* Y6HfTiO2 (Pmma, no. 51), 2 + 2 superlattice: BEEF-vdW electronic DOS in a window of about ±0.4 eV centered on the Fermi energy 1.170 states/eV per atom
* ScCoBC (Pmm2, no. 25), 3 + 3 superlattice: DFT-HSE06 enthalpy of formation -0.2 eV per atom
* CuInSeS (Pmm2, no. 25), 3 + 3 superlattice: DFT-r2SCAN crystal density 5.261 g cm⁻³, mean distance to the closest neighbouring atom 2.387 Å, unit-cell parameter a 4.020 Å, b lattice parameter 12.10 Å, unit-cell edge length c 5.632 Å, mean separation ⟨d⟩ between sulfur and its 4 closest neighbors 2.412 Å
* cubic antiperovskite Sr3SiO (Pm-3m, no. 221): N12 volume per atom 24 Å³/atom; vs observed: Sr3SiO (Pnma): volume = 25.54 Å³/atom (diffraction)
* Fr2PtH2 (I4/mmm): DFT-HSE06 volume per atom 28 Å³/atom
* IrPtSi2 (Pmc2_1, no. 26), 3 + 3 superlattice: DFT-r2SCAN electronic DOS in a window of about ±0.4 eV centered on the Fermi energy 0.201 states/eV per atom
* La2ZrTiSi2 (P-4m2, no. 115): BEEF-vdW electronic DOS in a window of about ±0.4 eV centered on the Fermi energy 1.251 states/eV per atom
* YAgSi (P6_3/mmc, no. 194): r²SCAN-L (remark: doubtful: it includes the strain energy of another functional's geometry) enthalpy of formation -0.5 eV per atom
* NiPdAl (P4/nbm, no. 125), 2 + 2 superlattice: DFT-HSE06 calculated band gap 0.0 eV
* GaAlO3 (R3c, no. 161): DFT-PBEsol enthalpy of formation -2.5 eV per atom
* NaCl-type HgSe: DFT-r2SCAN volume per atom 24 Å³/atom; vs observed: HgSe (F-43m): volume = 28.15 Å³/atom (diffraction)
* ZrNi2Si2 (I4/mmm, no. 139): DFT-HSE06 electronic DOS in a window of about ±0.4 eV centered on the Fermi energy 0.382 states/eV per atom
* YbNiPtAs2 (P4/mmm), 2 + 2 superlattice: PET-OMat-S (machine-learned potential) (remark: doubtful: it relaxed to a cell whose proportions differ from the given one's by over 8%) enthalpy of formation -0.6 eV per atom
* CoAgPtNiAl4 (Pmmm, no. 47), 1 + 1 superlattice: MACE-MPA-0 (machine-learned potential) Debye temperature derived from elastic moduli 361.5 K
* HgInGaS4 (I-4), 1 + 1 superlattice: PET-OMat-S (machine-learned potential) GH 17.01 GPa, E_Hill 43.34 GPa, C11 44.91 GPa, C12 21.41 GPa, C13 27.20 GPa, C33 46.71 GPa
* Zr6CN2 (P-31m, no. 162): MACE-MPA-0 (machine-learned potential) enthalpy of formation -1.1 eV per atom
* Ca2Eu2As2O (I4/mmm, no. 139), 1 + 1 superlattice: DFT-PBEsol electronic DOS in a window of about ±0.4 eV centered on the Fermi energy 1.986 states/eV per atom, electron spin polarization in an energy window around EF 98.75 %, largest single-site spin moment (m_max) 6.763 μ_B
* CsAuSe (Cmcm, no. 63): mTASK hole effective mass (harmonic mean over directions) 1.098 m_e
* MoFeIr2 (P4/mmm, no. 123): DFT-r2SCAN volume per atom 13 Å³/atom
* BaGaSb (P3m1, no. 156): DFT-HSE06 crystal density 5.628 g cm⁻³, mean distance to the closest neighbouring atom 2.993 Å, unit-cell parameter a 4.583 Å, unit-cell edge length c 5.334 Å, mean separation ⟨d⟩ between antimony and its 3 closest neighbors 2.846 Å
* Rh2Ag (P-3m1, no. 164): MACE-MPA-0 (machine-learned potential) enthalpy of formation 0.2 eV per atom
* NbAl (P4/mmm, no. 123): DFT-HSE06 electronic DOS in a window of about ±0.4 eV centered on the Fermi energy 0.419 states/eV per atom, C11 352.3 GPa, C12 34.01 GPa, C13 106.2 GPa, C33 232.6 GPa, C44 113.3 GPa
* CoNiFeCu (Pmm2, no. 25), 1 + 1 superlattice: PET-OMat-S (machine-learned potential) volume per atom 11 Å³/atom
* NiAs-type TiS: rSCAN electronic DOS in a window of about ±0.4 eV centered on the Fermi energy 0.619 states/eV per atom